First-principles data

DFT-HSE06 run on CaTeF6 (C2/m, monoclinic) finished: computed smallest direct gap = 5.756 eV, shear modulus (Hill average) = 17.92 GPa, Young's modulus (Hill average) = 41.89 GPa, Poisson's ratio (Hill average) = 0.169, longitudinal speed of sound in a polycrystal = 3.947 km/s, transverse speed of sound in a polycrystal = 2.491 km/s
DFT-HSE06 run on CsRbH2S2 (Pm) finished: computed smallest direct gap = 4.202 eV
DD-r2SCANH run on SrNbNO2 (P4mm), on the lattice of BaNbNO2 finished: computed smallest direct gap = 3.574 eV; vs experimental value: unstrained SrNbNO2 (perovskite, I4/mcm): band gap 1.8 eV (powder, UV-vis diffuse reflectance spectroscopy)
DFT-PBEsol run on InLi2O2F (P-3m1, trigonal) finished: computed smallest direct gap = 2.978 eV
B3LYP run on WTiCdO6 (P312, trigonal) finished: computed smallest direct gap = 4.487 eV, shear modulus (Hill average) = 49.24 GPa, Young's modulus (Hill average) = 130.5 GPa, elastic constant C11 = 278.4 GPa, elastic constant C12 = 142.3 GPa, elastic constant C13 = 66.17 GPa
rVV10 run on Pt2HfSSe5 (P3m1, trigonal) (remark: doubtful: the gap is so narrow that the bands may be crossed or inverted) finished: computed smallest direct gap = 0.672 eV
DFT-HSE06 run on ScRbGeCl6 (P312, trigonal), -2.25% biaxial strain in the (10-10) plane, other dimensions held finished: computed smallest direct gap = 4.405 eV, mean in-plane stress, positive in tension = -0.807 GPa
DFT-HSE06 run on LiGaSiSe4 (I-4) finished: computed smallest direct gap = 3.755 eV
DFT-PBEsol run on BiSbO3 (Pna21, orthorhombic), +1.5% uniaxial strain along [100] finished: computed smallest direct gap = 2.204 eV
HSE12s run on HfSn2SiO8 (C2/m, monoclinic) finished: computed smallest direct gap = 4.671 eV
DFT-HSE06 run on AlInPAs (Pmm2, orthorhombic) finished: computed smallest direct gap = 1.881 eV
revPBE0 run on SiP (silicon monophosphide) (R-3m, rhombohedral) finished: computed smallest direct gap = 3.500 eV; vs experimental value: SiP (Cmc21): band gap 1.71 eV
DFT (LDA) run on LaBiO2Se (P21/m), +1.5% uniaxial strain along [001] finished: computed smallest direct gap = 2.264 eV
HSEsol run on SnCaLa2O6 (R-3, rhombohedral) finished: computed smallest direct gap = 6.015 eV
HISS run on Ga3P2Sb (Cm, monoclinic) finished: computed smallest direct gap = 1.048 eV; vs experimental value: Ga3P2Sb (alloy, F-43m): band gap 1.7 eV (film, spectroscopic ellipsometry)
DFT-HSE06 run on AlGa2InP4 (R3m, rhombohedral) finished: computed smallest direct gap = 2.152 eV